crystal, space group, case, expt., method, calculated bandgap [eV]
Ag₃YSb₂, "P-3m1, No. 164", -, -, HSE06 hybrid DFT, 0.00
RuKO₃, "P2₁/c, No. 14", +1% biaxial (001) strain at constant perpendicular cell length, -, r2SCAN+D3(BJ)-ATM, 0.89
tetradymite Bi₂Te₂S, -, +4.5% [1-100]/[0001] shear strain, "unstrained Bi2Te2S (R-3m): band gap 0.22 eV (polycrystal, from the Seebeck coefficient against temperature)", PBEsol+D3(BJ), 0.00
NaKPH, "P3m1, No. 156", -, -, r2SCAN meta-GGA, 1.56
InRhZrMg, "F-43m, No. 216", -, -, HSEsol, 0.80
ZnHF, Pmn21, -, -, DFT (PBEsol), 1.77
CuPr₂N₃, "Immm, No. 71", -, -, HSE06 hybrid DFT, 0.00
Sb₃Te₄, "R-3m, No. 166", P = 3 GPa, -, mBEEF, 0.00
B27 TiSi, -, +4.5% [010]/[001] shear strain, "unstrained TiSi (Pnma): band gap 0 eV (metallic, no gap)", HSE06 hybrid DFT, 0.00
Al₂Mo₃C, "P4₁32, No. 213", -, "band gap 0 eV (a metal, no gap)", revTPSS, 0.00
Cu2CdGeS4, P1, -, "Cu2CdGeS4 (orthorhombic, Pmn21): band gap 2.05 eV", DFT (PBEsol), 0.25
Hf₂Ge, "I4/mcm, No. 140", uniaxial [110] strain of +1.5%, "unstrained Hf2Ge (I4/mcm): band gap 0 eV (metallic, no gap)", WC, 0.00
PtB, "R-3m, No. 166", -, -, HSE06 hybrid DFT, 0.00
MoNbS₄, -, "2D form, both in-plane lattice constants changed by +1%", -, DFT-LDA, 0.00
A15 SnTa₃, -, P = 2 GPa, "SnTa3 (A15, Pm-3n) at ambient pressure: band gap 0 eV (a metal, no gap)", r2SCAN meta-GGA, 0.00
NiMo₂Ta, "R-3m, No. 166", -, -, HSE06 hybrid DFT, 0.00